cubic boron phosphide, uniaxial [001] strain of -2.4%, laterally clamped by HSE -> calculated smallest direct gap 4.138 eV, energy relative to the unstrained cell 7.750 meV/atom, uniaxial stress, positive in tension -9.015 GPa [expt.: BP (F-43m): smallest direct gap 4.25 eV (film, photo- and electroreflectance)]
H2As2ZrO6 (#164) by rVV10 -> calculated smallest direct gap 3.871 eV
CaGeI4 (#12) by vdW-DF2 -> calculated smallest direct gap 2.383 eV
CsAgSe (#129) by r²SCAN -> calculated smallest direct gap 1.227 eV